First-principles data

| Compound | Space group | Case | Functional | Remark | Calculated energy band gap [eV] | expt. |
|---|---|---|---|---|---|---|
| tetragonal Pb3 S4 Se1 Sn2 | I4mm, #107 | (100) surface, film thickness 6.2 Å | DFT-PBEsol | doubtful: the gap is so narrow that the bands may be crossed or inverted | 0.1 | - |
| tetragonal Br2 Cl4 Cs2 V1 | I4/mmm, #139 | (101) surface, film thickness 11.9 Å | HSE12s | - | 2.3 | - |
| AuSnBi | F-43m | (110) surface, 7.2 Å film | hybrid DFT (HSE06) | - | 0.0 | - |
| tetragonal As1 In2 P1 | P4/mmm, #123 | - | WC | - | 0.0 | - |
| Mn3Pt | Pm-3m | - | hybrid DFT (HSE06) | - | 0.0 | Mn3Pt (cubic L1_2, Pm-3m): band gap = 0 eV (metallic, no gap) |
| tetragonal Mo5 V4 | I4/mmm, #139 | - | HSEsol | - | 0.0 | - |
| hexagonal As1 Rh1 Ti1 | P-62m, #189 | (10-10) surface, film thickness 5.6 Å | DFT (r2SCAN) | - | 0.0 | - |
| monoclinic In1 S1 Se2 Y1 | Cm, #8 | - | rev-vdW-DF2 | - | 0.5 | - |
| rhombohedral Cs4 Cu1 Rb1 Sb2 | R-3m, #166 | - | DFT (r2SCAN) | - | 1.1 | - |
| tetragonal Co1 P1 Pd1 | P4/nmm, #129 | (100) surface, film thickness 3.6 Å | TM | - | 0.0 | - |
| tetragonal Ca1 Sr4 Te5 | I4/mmm, #139 | (110) surface, film thickness 9.8 Å | DFT-PBEsol | - | 1.7 | - |
| monoclinic Hf2 N6 Sc1 Zr3 | C2/m, #12 | (010) surface, film thickness 4.8 Å | r2SCAN+SOC | - | 0.0 | - |
| In2SeS4 | I4/m | - | hybrid DFT (HSE06) | - | 2.7 | - |
| NbO2 | P21/c | - | PBEsol+DMFT | - | 0.0 | NbO2 (I41/a): band gap = 0.88 eV |
| cubic Ge1 Mn4 S8 | F-43m, #216 | (001) surface, film thickness 13.9 Å | hybrid DFT (HSE06) | - | 0.0 | - |
| monoclinic O5 Sr2 W1 | C2, #5 | - | WC | - | 3.6 | O5 Sr2 W1 (Pna21): band gap = 4.0 eV (powder, UV-vis diffuse reflectance) |
| NbCuSn | Pnma | (010) surface, 3.9 Å film | HSEsol+SOC | - | 0.0 | - |
| CrRu3 | Pmmn | (100) surface, 8.4 Å film | r2SCAN+rVV10 | - | 0.0 | - |
| Co6Zn2CdSi3 | Cmmm | - | HSE12 | - | 0.0 | - |
| tetragonal Pt1 Rh2 V3 | P4/mmm, #123 | (110) surface, film thickness 5.7 Å | HSEsol | - | 0.0 | - |
| Al2 Ir2 La1 | - | (100) slab, thickness t ≈ 8 Å (ordered-cell indices), Ga substitution at the outermost Al sites | DFT (r2SCAN) | - | 0.0 | - |
| tetragonal Mo2 Ta3 W1 | P4/mmm, #123 | - | vdW-DF | - | 0.0 | - |
| tetragonal Au2 Sn1 | I4/mmm, #139 | (101) surface, film thickness 10.2 Å | hybrid DFT (HSE06) | - | 0.0 | - |
| orthorhombic Cu1 Ni2 Ti1 | Pmmn, #59 | (001) surface, film thickness 4.4 Å | DFT (LDA) | - | 0.0 | - |